DFT results

When O8 U3 in No. 65 is calculated with r2SCAN, the cell volume per atom is 15 Å³/atom. In the lab, O8 U3 (C222) shows a volume of 15.08 Å³/atom (diffraction).
When As2 Fe3 O8 in No. 2 (+1% biaxial strain in the (001) plane) is calculated with HISS, the calculated bandgap energy is 3.7 eV.
When Cr1 Pt4 Zn1 in No. 123 is calculated with HSE06 (remark: not the ground state; doubtful; without LO-TO splitting), the ω_max(Γ) is 281 cm⁻¹.
We ran PBEsol+SOC on Cu1 Ge1 Rh2 in No. 225 and found that its bulk modulus B0 is 232 GPa.
We ran PBEsol on Cr1 Ti1 V4 in No. 216 and found that its Poisson's ratio (Hill) is 0.417, its polycrystalline longitudinal sound velocity is 6.044 km s⁻¹, its transverse elastic wave velocity in the polycrystal is 2.283 km s⁻¹ and its elastic Debye temperature θD is 323.9 K.
When P1 Pd3 Pt1 in No. 12 (+1% biaxial strain in the (001) plane) is calculated with HSE06, the density of states within about 0.2 eV of the Fermi energy is 0.279 states/eV per atom.
When Pb2ZnO2Cl2 in C2/m is calculated with SevenNet-l3i5 (machine-learned potential) (remark: doubtful: it includes the strain energy of another functional's geometry), the formation energy is -1.3 eV per atom.
We ran r2SCAN+rVV10 on Ca1 Ni1 Si2 in No. 194 (+1% uniaxial strain along [0001]) and found that its cell volume per atom is 17 Å³/atom.
We ran MACE-MPA-0 (machine-learned potential) on bcc V (+2% biaxial strain in the (111) plane, other dimensions held) and found that its strain energy per atom is 11.30 meV/atom and its direction-averaged in-plane stress σip (positive for tension) is 6.429 GPa.
We ran r2SCAN on Cu7 Ni5 in No. 156 (-1.2% biaxial strain in the (0001) plane) (remark: doubtful: the run may have ended in a false, metastable or unconverged electronic or spin state) and found that its spin polarisation near the Fermi level is -40.10 %.
When K1 O1 in No. 64 (-1.5% uniaxial strain along [100]) is calculated with HSE06+BSE, the binding energy of the first direct exciton is 2.598 eV and the photon energy of the first optically allowed exciton resonance is 3.190 eV.
When Cd1 La2 Ni1 O6 in No. 148 is calculated with PBEsol (remark: doubtful), the harmonic average of the effective mass of holes over crystal directions is 3.692 m0.